Calculated properties

crystal, space group, system, method, remark, computed bandgap [eV], experiment
CuSe, C2/m, -, LDA, doubtful: it relaxed to a cell whose proportions differ from the given one's by over 8%, 0.00, -
NbNO5, P4/nmm, -, MS1, -, 3.01, -
TaSn2, Fddd, -, r2SCAN+D3(BJ)-ATM, -, 0.00, -
NaAg3HfS4, P-42m, -, TPSSh, -, 1.90, -
Dy2CuGa, P4/mmm, -1.5% uniaxial strain along [001], HISS, not the ground state, 0.00, -
β-InSe, P63/mmc, +2.4% shear strain between [1-100] and [11-20], evGW@r2SCAN, -, 1.55, "unstrained InSe (P63/mmc): band gap = 1.34 eV (single crystal, 17 K, optical absorption edge)"
ordered Mg0.5Cd0.5O, P4/nmm, -, r2SCAN, -, 1.32, -
CeBr3, P63/m, -, HSE06, -, 3.72, "CeBr3 (P63/m): optical gap = 3.6 eV (film, lowest absorption peak)"
Pb2Mg2SSe3, P3m1, -, QSGW, -, 2.35, -
KAuPSe3, C2/m, +2.4% uniaxial strain along [100], HSE06, -, 2.03, "unstrained KAuPSe3 (C2/m): band gap = 1.93 eV (powder, 295 K, diffuse reflectance absorption edge)"
fcc Co, -, -1% uniaxial strain along [001], PBEsol+SOC, -, 0.00, "unstrained Co (A1, Fm-3m): band gap = 0 eV (metallic, no gap)"
BaSrHgSn, F-43m, -, HSE06, -, 0.40, -